{"formula": "Zn2V4O9", "sg": "P1, triclinic", "xc": "r²SCAN+U+rVV10", "density [g/cm³]": 5.30}
{"formula": "YSc3O6", "sg": "P21/m, monoclinic", "case": "vanadium-for-Sc substitution", "xc": "the study of a defect (r²SCAN, against HSE06's band edges)", "defect's formation energy in mid-gap, under the growth that favours it [eV]": -0.11}
{"formula": "Ca4Nb2O9", "sg": "P21/c", "case": "(10-2) surface", "xc": "DFT-r2SCAN", "surface energy [J/m²]": 1.11}
{"formula": "NaGeN", "sg": "P63mc, hexagonal", "xc": "DFT-HSE06", "calculated least direct gap [eV]": 3.01, "calculated band gap with spin-orbit coupling [eV]": 2.65}
{"formula": "columbite-type ZnV2O6", "xc": "DFT-r2SCAN", "calculated band gap [eV]": 2.45, "experimental value": "ZnV2O6 (C2/m): band gap 2.09 eV (powder, diffuse reflectance)"}
{"formula": "Ca12V7TcO32", "sg": "P1, triclinic", "xc": "DFT-r2SCAN", "density [g/cm³]": 3.62, "energy above competing phases [meV/atom]": 7, "cohesive energy [eV/atom]": 5.98}
{"formula": "Zr4CoBi2", "sg": "I4/mcm, tetragonal", "case": "(110) surface plane", "xc": "DFT-r2SCAN", "remark": "on (110), with the saddle 0.51 eV below the gas", "barrier to splitting gaseous NH3 in r2SCAN [eV]": 0.00}
{"formula": "Sc3Tl", "sg": "P63/mmc, hexagonal", "xc": "DFT-r2SCAN", "magnetic moment [μB per atom]": 0.48}
{"formula": "CS2", "sg": "Cmce", "case": "(021) surface", "xc": "r²SCAN+rVV10", "surface energy [J/m²]": 0.12}
{"formula": "MgZnSn", "sg": "F-43m", "case": "(110) surface", "xc": "DFT-r2SCAN", "work function [eV]": 4.20}
{"formula": "AgCuSiTe3", "sg": "P21/m", "xc": "r²SCAN+rVV10", "density [g/cm³]": 6.78, "energy above competing phases [meV/atom]": 156, "cohesive energy [eV/atom]": 3.22, "states at Fermi level [per eV per atom]": 0.41}
{"formula": "HfNi3Si2", "sg": "C2/m, monoclinic", "xc": "a learned potential, on slabs that it relaxed and DFT didn't", "mean surface energy of the equilibrium shape, from slabs that a learned potential relaxed and DFT didn't [J/m²]": 2.39, "share of the equilibrium shape on its main form of face, from slabs that a learned potential relaxed and DFT didn't [%]": 28, "flatness of the equilibrium shape, from slabs that a learned potential relaxed and DFT didn't": 1.04, "elongation of the equilibrium shape, from slabs that a learned potential relaxed and DFT didn't": 1, "sphericity of the equilibrium shape, from slabs that a learned potential relaxed and DFT didn't": 0.96}